DFT results

potassium thallium niobium selenide (KTl₂NbSe₄) in I-42m, No. 121 | DD-RSH-CAM | computed smallest direct gap: 2.965 eV
Na2InGaH4 in Amm2, +0.8% uniaxial strain along [001] | PBEsol+D3 | computed smallest direct gap: 1.061 eV
wurtz-stannite copper zinc silicon sulfide, (001) biaxial strain, ε = +0.75% | DD-RSH-CAM | computed smallest direct gap: 3.257 eV; vs lab value: unstrained Cu2ZnSiS4 (wurtz-stannite, Pmn21): smallest direct gap 3.32 eV (300 K)
Ba3Sc4O9 in R3, on the lattice of Ba3Lu4O9 | r2SCAN0 | computed smallest direct gap: 5.945 eV
sodium yttrium bismuth oxide (Na₂YBiO₄) in P2/m, No. 10, pressure: 7.5 GPa | OFR2 | computed smallest direct gap: 2.562 eV
potassium strontium tin sulfide (K₂SrSnS₄) in I-42m, No. 121 | PBEsol+D3 | computed smallest direct gap: 2.390 eV
barium technetium hydride (Ba₂TcH₇) in Cm, No. 8, +6.75% shear deformation between [001] and [010] | optB88-vdW | computed smallest direct gap: 1.726 eV
zircon-type LuVO4 in I41/amd, +1.6% biaxial strain in the (001) plane | HSE06 | computed smallest direct gap: 4.618 eV | energy relative to the unstrained cell: 5.011 meV/atom | mean in-plane stress, positive in tension: 3.773 GPa; vs lab value: unstrained LuVO4 (I41/amd): band gap 3.76 eV (optical absorption)